Calculated properties

HSE06+D3(BJ) gives monoclinic C2N2O6S2 (C2/c, #15) (pressurized to 1.5 GPa) (remark: without LO-TO splitting) a highest optical phonon frequency at Γ of 1790 cm^-1.
vdW-DF2 gives cubic InSc3 a V/N of 24.0 Å^3/atom. As measured, InSc3 (P63/mmc) has a volume of 23.13 Å³/atom (diffraction).
MACE-MPA-0 (machine-learned potential) gives Fe4CoSn2 (R-3m) a minimum optical phonon frequency ω_min at the Γ point (imaginary modes negative) of 97.28 cm^-1.
TPSS gives tetragonal Cd2OSe (P4/nmm, #129) (using the Ca2OSe cell parameters) an electronic density of states near the Fermi level (within about 0.2 eV) of 0.212 states/eV per atom.
HSE06 predicts that tetragonal ZnCu2Ca2O2S2 (I4/mmm, #139) (biaxially strained by +1.5% in the (100) plane) has a calculated smallest valence-to-conduction band gap at the same k-point of 2.359 eV.
PBEsol gives cubic PbSnMo6 (Pm-3, #200) (biaxially strained by -1.5% in the (001) plane) a V/N of 16.2 Å^3/atom.
PBEsol predicts that tetragonal AlZnHf2 (P4/mmm, #123) (remark: without LO-TO splitting) has a highest optical phonon frequency at Γ of 289 cm^-1.
LDA gives trigonal Ga2Zn2YCa (P-3m1, #164) (biaxially strained by -1% in the (0001) plane) a calculated band gap of 0.00 eV.
PBEsol+DMFT gives TiFe2Zn (P4/mmm) (on the lattice of TiFe2Cd) a maximum PM-phase persistent d-shell moment of 1.482 μB, an instantaneous d-shell moment (maximum over sites) of 2.208 μB and a quasiparticle mass enhancement 1/Z of 2.890.
PBEsol gives rhombohedral Al2Ga2As3Sb (R3m, #160) a C44 of 31.99 GPa, a νH of 0.265, a Vickers hardness HV from an empirical formula of 5.355 GPa, a longitudinal acoustic velocity (polycrystalline average) of 4.909 km s⁻¹, a speed of sound (shear waves, polycrystal) of 2.776 km s⁻¹ and an elastic Debye temperature θD of 317.1 K.
non-SCC DFTB+LJ (tight binding) gives C40H60N2O6 (P-1) (at 4 GPa) a calculated band gap of 1.35 eV. When C40H60N2O6 (P-1) is measured, the optical gap is 1.91 eV (film, optical absorption).
rigid-ion Morse (force field) predicts that rhombohedral Al3CrZn2O8 (R-3m, #166) has a V/N of 9.6 Å^3/atom.
r²SCAN+rVV10 gives monoclinic HgCN2 (P21/c, #14) an effective mass of electrons of 1.51 mₑ.
HSE06+D3 gives trigonal TiZrHfSe6 (P312, #149) ((0001) in-plane biaxial strain of +1.5%, no out-of-plane cell relaxation) a calculated smallest valence-to-conduction band gap at the same k-point of 1.460 eV, a strain energy of 4.386 meV/atom and a mean in-plane stress (negative in compression) of 2.006 GPa.
r²SCAN gives Y3GaSe2 (Immm) (at 6 GPa) an electronic density of states near the Fermi level (within about 0.2 eV) of 0.191 states/eV per atom.
r²SCAN gives orthorhombic PdPt2Ta (Pmmn, #59) (biaxially strained by +0.8% in the (001) plane) a longest center-to-vertex distance in the Ta coordination polyhedron of 2.831 Å and an out-of-plane strain normal to (001) of -0.679 %.
PBEsol predicts that monoclinic KCN (Cc, #9) (pressurized to 1.5 GPa) (remark: doubtful) has a unit-cell parameter b of 4.480 Å and a lattice constant c of 8.114 Å.
MACE-MPA-0 (machine-learned potential) gives tetragonal Ni3P (I-4, #82) (uniaxially strained by +1.2% along [001]) a strain energy of 0.686 meV/atom and a uniaxial tensile stress (negative in compression) of 1.647 GPa.
HSE06 gives tetragonal Zn4Pt5Co (P4/mmm, #123) ((001) in-plane biaxial strain of +1%, no out-of-plane cell relaxation) a magnetic moment per atom of 0.28 μB/atom.
rVV10 predicts that orthorhombic GeClF3 (Cmc21, #36) (pressurized to 4 GPa) has a minimum optical phonon frequency ω_min at the Γ point (imaginary modes negative) of -45.22 cm^-1.
r²SCAN+D3(BJ) gives monoclinic As4Te3S3 (Cm, #8) ((001) in-plane biaxial strain of +2.4%, no out-of-plane cell relaxation) a hole effective mass (harmonic mean over directions) of 0.802 mₑ, a strain energy of 6.658 meV/atom and a mean in-plane stress (negative in compression) of 1.694 GPa.
r²SCAN+D3(BJ) gives triclinic PdO2F2 (P-1, #2) (pressurized to 2 GPa) a V/N of 11.8 Å^3/atom.
PBEsol gives tetragonal Pb7Ir2Ca (I4/mmm, #139) (using the CaIr2In7 cell parameters) a bulk modulus B0 of 132 GPa.
HSE06 predicts that orthorhombic GaAlYN3 (Imm2, #44) (using the YScGaN3 cell parameters) has a calculated band gap of 2.01 eV.